r2SCAN meta-GGA predicts that LiCdBiF6 (P3) (remark: doubtful: two programs disagree under PBEsol) has a static dielectric constant of 27.1.

DFT (PBEsol) gives MgZnGeSe4 (I-4) a static dielectric constant of 9.4.

r²SCAN+D3(BJ)-ATM gives LuAP (Imma) a static dielectric constant of 27.4. Measurements on LuAlO3 (orthorhombic, Pnma) find a static permittivity of 12 (film, accumulation capacitance).

DFT (PBEsol) gives Sr2AlAsO6 (Fm-3m) a static dielectric constant of 17.8.

DFT (PBEsol) gives GaPOS3 (P1) (+2.4% axial strain along [001] at fixed cross-section) a static dielectric constant of 7.8.

PBEsol+U predicts that Co2P2SeS (P21) has a static dielectric constant of 22.1.

DFT (PBEsol) gives RbScF2BrCl (I4/mmm) a static dielectric constant of 8.0.

r2SCAN meta-GGA gives Na2ZnSnSeS3 (Cm) a static dielectric constant of 7.2.

DFT (PBEsol) gives RbP3 (I4/mcm) (remark: doubtful) a static dielectric constant of 8.2.

r2SCAN meta-GGA gives Mg2CdS3 (Cc) a static dielectric constant of 7.0.

r2SCAN meta-GGA gives LaTlSeTe (R3m) a static dielectric constant of 19.9.

r2SCAN meta-GGA predicts that K2HSCl (P2_1/m) (at the lattice parameters of K2HSBr) has a static dielectric constant of 6.3.

r2SCAN meta-GGA predicts that 6H-zinc sulfide (at 4.5 GPa) has a static dielectric constant of 8.0. Measurements on ZnS (phase not stated) at ambient pressure find a static permittivity of 8.7 (polycrystal, 298 K, DC).

r²SCAN+D3(BJ)-ATM gives LaHfSbO6 (P312) a static dielectric constant of 16.5.

r2SCAN meta-GGA gives tantalum pentoxide (Pmmn) (remark: doubtful: two programs disagree under PBEsol) a static dielectric constant of 39.4. In the lab, Ta2O5 (amorphous) shows a static permittivity of 23.

r2SCAN meta-GGA predicts that Cu2CdSiS4 (Pmn2_1) (+1.5% axial strain along [010] at fixed cross-section) has a static dielectric constant of 9.3.

r2SCAN meta-GGA predicts that SrCu2SiS4 (I-42m) ((001) in-plane biaxial strain of +1.2%) has a static dielectric constant of 10.4.

r²SCAN+D3(BJ)-ATM gives lutetium fluoride (Pm-3m) (R-3c starting geometry) a static dielectric constant of 6.1. Experiment gives LuF3 (Pnma) a static permittivity of 9.629 (along b, 295 K, polarized infrared reflectance).

r2SCAN meta-GGA predicts that InAl4Sb5 (I-4m2) (-2.4% biaxial strain in the (001) plane) has a static dielectric constant of 12.2.

DFT (PBEsol) gives K3NaH2O2Cl2 (Pm) a static dielectric constant of 8.6.

r2SCAN meta-GGA predicts that RbAg2RhF6 (R-3) has a static dielectric constant of 6.1.

PBEsol+D3(BJ) predicts that SrCa3O4 (Pm-3m) has a static dielectric constant of 19.0.

r2SCAN meta-GGA predicts that spinel CdAl2O4 (Fd-3m) (+3% shear strain between [110] and [001]) has a static dielectric constant of 9.3.

r²SCAN+D3(BJ) predicts that magnesium aluminate spinel (uniaxially strained by +1.2% along [111]) has a static dielectric constant of 7.9. Measurements on unstrained MgAl2O4 (spinel, Fd-3m) find a static permittivity of 8.3 (ceramic, at 1 MHz).